Simulation summary

Compound & Space group & System & Functional & Result & expt. \\
\hline
trigonal magnesium beryllium nitride (MgBe$_{2}$N$_{2}$) & P$\bar{3}$m1, no. 164 & - & DFT-r2SCAN & lattice contribution to the thermal conductivity at 300 K, maximized over direction (Boltzmann equation, r2SCAN functional) 47.03 W/(m·K) & - \\
trigonal AlSiO$_{3}$ & P$\bar{3}$1m, no. 162 & - & DFT-r2SCAN & lattice contribution to the thermal conductivity at 300 K, maximized over direction (Boltzmann equation, r2SCAN functional) 68.60 W/(m·K) & - \\
orthorhombic lead titanium oxide (PbTi$_{2}$O$_{6}$) & Pbcn, no. 60 & temperature: 300 & DFT-r2SCAN & lattice contribution to the thermal conductivity at 300 K, maximized over direction (Boltzmann equation, r2SCAN functional) 4.54 W/(m·K); mean κ$_{lat}$ at 300 K with no phonon–isotope scattering (r2SCAN phonon BTE) 4.00 W/(m·K); four-phonon contribution to the total scattering rate of heat-carrying phonons at 300 K (BTE, r2SCAN) 5.4 %; mean free path above which phonons carry half of the heat at 300 K (Boltzmann transport, r²SCAN) 37.4 nm; κ$_{L}$ along a at 300 K (BTE, r2SCAN) 4.26 W/(m·K); lattice thermal conductivity along the b axis at 300 K (BTE, r2SCAN) 3.09 W/(m·K) & - \\
tetragonal strontium lanthanum telluride (SrLa$_{2}$Te$_{4}$) & I$\bar{4}$2d, no. 122 & - & r2SCAN+rVV10 & lattice contribution to the thermal conductivity at 300 K, maximized over direction (Boltzmann equation, r2SCAN functional) 1.35 W/(m·K) & - \\
monoclinic LiSiS$_{2}$ & P2/m, no. 10 & - & DFT-r2SCAN & lattice contribution to the thermal conductivity at 300 K, maximized over direction (Boltzmann equation, r2SCAN functional) 4.29 W/(m·K) & - \\
triclinic barium magnesium fluoride (Ba$_{6}$Mg$_{11}$F$_{34}$) & P$\bar{1}$, no. 2 & - & DFT-r2SCAN & lattice contribution to the thermal conductivity at 300 K, maximized over direction (Boltzmann equation, r2SCAN functional) 1.94 W/(m·K); lattice thermal conductivity enhancement on isotopic purification at 300 K (r2SCAN) 0.12 % & - \\
orthorhombic La$_{3}$NTe$_{3}$ & Pnma, no. 62 & - & DFT-r2SCAN & lattice contribution to the thermal conductivity at 300 K, maximized over direction (Boltzmann equation, r2SCAN functional) 1.66 W/(m·K) & - \\
zinc-blende CdTe & F-43m & temperature: 300 & r2SCAN+rVV10 & lattice contribution to the thermal conductivity at 300 K, maximized over direction (Boltzmann equation, r2SCAN functional) 5.49 W/(m·K); mean κ$_{lat}$ at 300 K with no phonon–isotope scattering (r2SCAN phonon BTE) 5.62 W/(m·K); four-phonon contribution to the total scattering rate of heat-carrying phonons at 300 K (BTE, r2SCAN) 35.7 %; mean free path above which phonons carry half of the heat at 300 K (Boltzmann transport, r²SCAN) 152.9 nm; κ$_{L}$ along a at 300 K (BTE, r2SCAN) 5.49 W/(m·K); lattice thermal conductivity along the b axis at 300 K (BTE, r2SCAN) 5.49 W/(m·K) & thermal conductivity = 0.06 W/(cm K) (300 K) \\
orthorhombic yttrium indium selenide (Y$_{3}$InSe$_{6}$) & Cmc2$_{1}$, no. 36 & - & r2SCAN+rVV10 & lattice contribution to the thermal conductivity at 300 K, maximized over direction (Boltzmann equation, r2SCAN functional) 2.50 W/(m·K) & - \\
AuScS2 & R-3m & - & DFT-r2SCAN & lattice contribution to the thermal conductivity at 300 K, maximized over direction (Boltzmann equation, r2SCAN functional) 9.56 W/(m·K) & - \\
ZnGaPS & R3m & temperature: 300 & r2SCAN+rVV10 & lattice contribution to the thermal conductivity at 300 K, maximized over direction (Boltzmann equation, r2SCAN functional) 36.05 W/(m·K); mean κ$_{lat}$ at 300 K with no phonon–isotope scattering (r2SCAN phonon BTE) 36.05 W/(m·K); four-phonon contribution to the total scattering rate of heat-carrying phonons at 300 K (BTE, r2SCAN) 11.5 %; mean free path above which phonons carry half of the heat at 300 K (Boltzmann transport, r²SCAN) 465.4 nm; κ$_{L}$ along a at 300 K (BTE, r2SCAN) 33.46 W/(m·K); lattice thermal conductivity along the b axis at 300 K (BTE, r2SCAN) 33.46 W/(m·K) & - \\
tetragonal rubidium zinc tin telluride (Rb$_{2}$ZnSnTe$_{4}$) & I$\bar{4}$2m, no. 121 & - & r2SCAN+rVV10 & lattice contribution to the thermal conductivity at 300 K, maximized over direction (Boltzmann equation, r2SCAN functional) 2.02 W/(m·K) & - \\
Mg3CdS4 & Pmn21 & temperature: 300 & DFT-r2SCAN & lattice contribution to the thermal conductivity at 300 K, maximized over direction (Boltzmann equation, r2SCAN functional) 9.47 W/(m·K); mean κ$_{lat}$ at 300 K with no phonon–isotope scattering (r2SCAN phonon BTE) 9.19 W/(m·K); four-phonon contribution to the total scattering rate of heat-carrying phonons at 300 K (BTE, r2SCAN) 9.3 %; mean free path above which phonons carry half of the heat at 300 K (Boltzmann transport, r²SCAN) 127.1 nm; κ$_{L}$ along a at 300 K (BTE, r2SCAN) 9.32 W/(m·K); lattice thermal conductivity along the b axis at 300 K (BTE, r2SCAN) 7.94 W/(m·K) & - \\
hexagonal magnesium platinum oxide (Mg$_{2}$Pt$_{3}$O$_{8}$) & P6$_{3}$mc, no. 186 & temperature: 300 & DFT-r2SCAN & lattice contribution to the thermal conductivity at 300 K, maximized over direction (Boltzmann equation, r2SCAN functional) 23.10 W/(m·K); mean κ$_{lat}$ at 300 K with no phonon–isotope scattering (r2SCAN phonon BTE) 18.14 W/(m·K); four-phonon contribution to the total scattering rate of heat-carrying phonons at 300 K (BTE, r2SCAN) 2.9 %; mean free path above which phonons carry half of the heat at 300 K (Boltzmann transport, r²SCAN) 92.8 nm; κ$_{L}$ along a at 300 K (BTE, r2SCAN) 23.10 W/(m·K); lattice thermal conductivity along the b axis at 300 K (BTE, r2SCAN) 23.10 W/(m·K) & - \\
CaMg3(CO3)4 & R32 & - & DFT-r2SCAN & lattice contribution to the thermal conductivity at 300 K, maximized over direction (Boltzmann equation, r2SCAN functional) 3.29 W/(m·K) & - \\
tetragonal AgAl$_{3}$As$_{2}$Te$_{2}$ & P$\bar{4}$m2, no. 115 & - & DFT-r2SCAN & lattice contribution to the thermal conductivity at 300 K, maximized over direction (Boltzmann equation, r2SCAN functional) 3.56 W/(m·K) & - \\
orthorhombic TiGeTe$_{4}$ & Cmc2$_{1}$, no. 36 & - & r2SCAN+rVV10 & lattice contribution to the thermal conductivity at 300 K, maximized over direction (Boltzmann equation, r2SCAN functional) 6.25 W/(m·K) & - \\
trigonal barium bismuth oxide (BaBi$_{2}$O$_{6}$) & P$\bar{3}$1m, no. 162 & - & DFT-r2SCAN & lattice contribution to the thermal conductivity at 300 K, maximized over direction (Boltzmann equation, r2SCAN functional) 4.94 W/(m·K) & - \\
dolomite CaMg(CO3)2 & R-3 & - & r2SCAN+rVV10 & lattice contribution to the thermal conductivity at 300 K, maximized over direction (Boltzmann equation, r2SCAN functional) 7.91 W/(m·K) & - \\
ZnIn2GeN4 & I-42m & - & r2SCAN+rVV10 & lattice contribution to the thermal conductivity at 300 K, maximized over direction (Boltzmann equation, r2SCAN functional) 41.93 W/(m·K) & - \\
zircon (ZrSiO$_{4}$) & - & - & DFT-r2SCAN & lattice contribution to the thermal conductivity at 300 K, maximized over direction (Boltzmann equation, r2SCAN functional) 24.16 W/(m·K) & - \\
orthorhombic magnesium zinc selenide (MgZn$_{2}$Se$_{3}$) & Cmc2$_{1}$, no. 36 & temperature: 300 & DFT-r2SCAN & lattice contribution to the thermal conductivity at 300 K, maximized over direction (Boltzmann equation, r2SCAN functional) 12.73 W/(m·K); mean κ$_{lat}$ at 300 K with no phonon–isotope scattering (r2SCAN phonon BTE) 12.19 W/(m·K); four-phonon contribution to the total scattering rate of heat-carrying phonons at 300 K (BTE, r2SCAN) 14.7 %; mean free path above which phonons carry half of the heat at 300 K (Boltzmann transport, r²SCAN) 147.4 nm; κ$_{L}$ along a at 300 K (BTE, r2SCAN) 10.46 W/(m·K); lattice thermal conductivity along the b axis at 300 K (BTE, r2SCAN) 11.92 W/(m·K) & MgZn2Se3 (alloy, P63mc): thermal conductivity = 2.287 W/(m K) (295 K, photopyroelectric calorimetry) \\
monoclinic zinc aluminum telluride (Zn$_{3}$Al$_{2}$Te$_{6}$) & C2, no. 5 & temperature: 300 & r2SCAN+rVV10 & lattice contribution to the thermal conductivity at 300 K, maximized over direction (Boltzmann equation, r2SCAN functional) 5.87 W/(m·K); mean κ$_{lat}$ at 300 K with no phonon–isotope scattering (r2SCAN phonon BTE) 5.66 W/(m·K); four-phonon contribution to the total scattering rate of heat-carrying phonons at 300 K (BTE, r2SCAN) 9.3 %; mean free path above which phonons carry half of the heat at 300 K (Boltzmann transport, r²SCAN) 112.7 nm; κ$_{L}$ along a at 300 K (BTE, r2SCAN) 5.58 W/(m·K); lattice thermal conductivity along the b axis at 300 K (BTE, r2SCAN) 5.16 W/(m·K) & - \\
monoclinic scandium titanium oxide (Sc$_{2}$Ti$_{2}$O$_{7}$) & C2/m, no. 12 & - & DFT-r2SCAN & lattice contribution to the thermal conductivity at 300 K, maximized over direction (Boltzmann equation, r2SCAN functional) 7.63 W/(m·K) & - \\